Calculations on CdAs$_{2}$ [No. 98] with PET-OMat-S+D3(BJ) (machine-learned potential) yield a bulk modulus of 41 GPa.
Calculations on aluminum on the tin site in Fe$_{3}$Sn [No. 194] (1 in 6) with r2SCAN+rVV10 yield a N(E) within ~0.4 eV of E$_{F}$ of 0.517 states/eV per atom, a spin polarization near the Fermi level of -27.42 %, a total spin magnetic moment of the cell of 44.92 μB and a maximum site-projected spin moment of 2.619 μB.
With PBEsol, we obtain for sulfur on the fluorine site in H$_{4}$PF [No. 186] (1 in 6) a computed max. energy gap near E$_{F}$ of 4.317 eV and a computed energy gap between occupied and unoccupied states of 0.000 eV.
With PBE, we obtain for silver on the magnesium site in KMgAs [No. 59] (under -3% of biaxial strain in the (100) plane (on the ordered crystal's own axes), 1 in 8) (remark: doubtful) a total spin magnetic moment of the cell of 0.254 μB and a maximum site-projected spin moment of 0.017 μB.
With PBEsol, we obtain for a (001)-oriented surface of rock-salt InN [No. 225] (11.6 Å film) an average nearest-neighbor distance of 2.309 angstrom, a film thickness measured between the outermost atomic centers of 9.275 angstrom and a shortest interatomic distance d$_{min}$ of 2.302 angstrom.
With PBE, we obtain for a (110)-oriented film of CsI (about 11 Å thick, with Tl for the outermost Cs) an E$_{vac}$ − E$_{VBM}$ of 5.80 eV.
With PBE, we obtain for a (11$\bar{2}$0)-oriented film of CaMg (about 7 Å thick ({110} on the underlying cubic axes)) a WF of 2.63 eV.
Calculations on a sheet of MoSSe [P-3m1] (2 layers) with HSE06 yield a computed band-gap energy of 1.78 eV. Measurements on MoSSe (P3m1) find an optical gap of 1.78 eV (film, 1 layer, 0 K, photoluminescence of the neutral exciton).
With LDA, we obtain for CsRbNaScF$_{6}$ [No. 216] an average volume per atom of 15.2 Å^3/atom.
Calculations on Fe$_{3}$Co$_{2}$Ni [No. 123] with PBE (remark: without LO-TO splitting) yield a highest phonon wavenumber at q = 0 (without LO–TO splitting) of 257 1/cm.
With LAK, we obtain for a 2D form of BiSbS$_{3}$ (remark: doubtful) an E$_{vac}$ − E$_{VBM}$ of 6.13 eV.
Calculations on TiCo$_{2}$Al [No. 123] with PBE yield a N(E) within ~0.4 eV of E$_{F}$ of 0.583 states/eV per atom, a spin polarization near the Fermi level of 34.10 % and a maximum site-projected spin moment of 0.537 μB. When TiCo2Al (Fm-3m) is measured, the ordered moment is 0.35 μB (for Co).
Calculations on a (110)-oriented surface of zinc-blende FeN (10.5 Å film) with r2SCAN (remark: doubtful: it includes the strain energy of another functional's geometry) yield a surface energy σ of 1.86 J/m².
Calculations on a (010)-oriented surface of ordered NiGe$_{0.5}$Si$_{0.5}$ [No. 26] (11.5 Å film) with PET-OMat-S (machine-learned potential) yield a surface energy σ of 1.80 J/m².
Calculations on a (10$\bar{1}$0)-oriented surface of AuAg [No. 166] (6.8 Å film) with revPBE yield a WF of 4.67 eV.
With AM05, we obtain for a (11$\bar{2}$0)-oriented surface of Si$_{3}$CGe$_{2}$ [No. 156] (3.6 Å film) (remark: doubtful: it includes the strain energy of another functional's geometry) a surface energy σ of 0.57 J/m².